DFT results

When Co4Fe4Ge3Si [Cc] is calculated with PBEsol, the D_calc is 8.693 g/cc, the mean NN distance is 2.352 angstrom, the cell parameter a is 7.645 angstrom, the b-axis lattice constant is 9.821 angstrom, the unit cell dimension c is 8.130 angstrom and the β (conventional cell) is 118.0 °.
When GePdPtSi [P4mm] is calculated with r2SCAN, the D_calc is 11.01 g/cc, the mean NN distance is 2.469 angstrom, the cell parameter a is 3.490 angstrom, the unit cell dimension c is 4.982 angstrom and the ⟨dNN⟩ (Pd site, 10-fold coordination) is 2.729 angstrom.
We ran PBEsol on rock-salt CdS [Fm-3m] and found that its D_calc is 6.075 g/cc, its mean NN distance is 2.703 angstrom, its cell parameter a is 5.406 angstrom and its closest interatomic contact involving cadmium is 2.703 angstrom. Experiment gives CdS (Fm-3m) a = 5.464 Å (powder). Experiment gives CdS (greenockite, P63mc) a density of 4.8261 g/cm³ (X-ray).
When Fe3RuZn4 [P4/mmm] is calculated with PBEsol, the D_calc is 8.884 g/cc, the mean NN distance is 2.526 angstrom, the cell parameter a is 3.040 angstrom, the unit cell dimension c is 10.72 angstrom and the ⟨dNN⟩ (Zn site, 14-fold coordination) is 2.699 angstrom.
When MnNi3S2Se2 [Cmm2] is calculated with PBEsol, the D_calc is 5.459 g/cc, the mean NN distance is 2.182 angstrom, the cell parameter a is 7.210 angstrom, the b-axis lattice constant is 7.401 angstrom, the unit cell dimension c is 5.165 angstrom and the ⟨dNN⟩ (Mn site, 10-fold coordination) is 2.434 angstrom.
We ran PBEsol on Fe3Ta4V [I4/mmm] and found that its D_calc is 13.87 g/cc, its mean NN distance is 2.629 angstrom, its cell parameter a is 4.301 angstrom, its unit cell dimension c is 24.39 angstrom and its ⟨dNN⟩ (V site, 8-fold coordination) is 2.644 angstrom.
When NbPt7 [Fm-3m] is calculated with PBEsol, the D_calc is 19.94 g/cc, the mean NN distance is 2.779 angstrom, the cell parameter a is 7.861 angstrom and the ⟨dNN⟩ (Pt site, 12-fold coordination) is 2.779 angstrom.
We ran r2SCAN on Zr2Ir2Zn [P4/mbm] and found that its D_calc is 11.47 g/cc, its cell parameter a is 7.562 angstrom, its unit cell dimension c is 3.201 angstrom and its ⟨dNN⟩ (Zr site, 6-fold coordination) is 2.746 angstrom.
We ran PBEsol on Sn2Te [C2/m] and found that its D_calc is 6.769 g/cc, its mean NN distance is 2.927 angstrom, its cell parameter a is 19.51 angstrom, its b-axis lattice constant is 4.264 angstrom, its unit cell dimension c is 8.972 angstrom and its β (conventional cell) is 106.3 °.
When TiNb5Ge3 [R3] is calculated with r2SCAN, the D_calc is 7.413 g/cc, the mean NN distance is 2.593 angstrom, the cell parameter a is 5.845 angstrom, the unit cell dimension c is 16.59 angstrom and the ⟨dNN⟩ (Ge site, 6-fold coordination) is 2.604 angstrom.
When Al6TiW [C2/m] is calculated with r2SCAN, the D_calc is 5.409 g/cc, the mean NN distance is 2.680 angstrom, the cell parameter a is 9.205 angstrom, the b-axis lattice constant is 3.777 angstrom, the unit cell dimension c is 7.627 angstrom and the β (conventional cell) is 114.3 °.
When Ni5Pd [P-62m] is calculated with PBEsol, the D_calc is 9.884 g/cc, the mean NN distance is 2.480 angstrom, the cell parameter a is 4.355 angstrom, the unit cell dimension c is 4.091 angstrom and the ⟨dNN⟩ (Pd site, 12-fold coordination) is 2.530 angstrom.